Simulation summary

- orthorhombic S4 Sn1 Ti1(110) slab [#74], 10.2 Å thick film: HSE06 calculated minimum direct band gap 1.660 eV
- Cd5SSe2Te2 [R3m], (11-20) surface, 8.9 Å film: PBE calculated minimum direct band gap 1.313 eV
- zincblende SiGe(110) slab, slab thickness 4.0 Å, H-passivated: LDA calculated minimum direct band gap 2.059 eV
- tetragonal In1 N2 Sc1(110) slab [#123], 9.2 Å thick film: HSE06 calculated minimum direct band gap 1.397 eV
- rhombohedral Al1 Ga1 O3(0001) slab [#148], 17.7 Å thick film: PBE calculated minimum direct band gap 3.839 eV; vs measured: Al1 Ga1 O3 (alloy, R-3c): band gap 6.45 eV (film, XPS energy-loss onset)
- tetragonal Mg1 O5 Zn4 [#139]: r2SCAN+D3(BJ)-ATM calculated minimum direct band gap 3.208 eV; vs measured: Zn0.8Mg0.2O (alloy, Fm-3m): smallest direct gap 4.73 eV (film, abstract says band gap)
- cubic Ag1 Li1 Te1(110) slab [#216], 9.2 Å thick film: PBE calculated minimum direct band gap 1.211 eV
- monoclinic S1 Se3 Sn2 [#12], two-dimensional crystal, 2 monolayers: rSCAN calculated minimum direct band gap 1.067 eV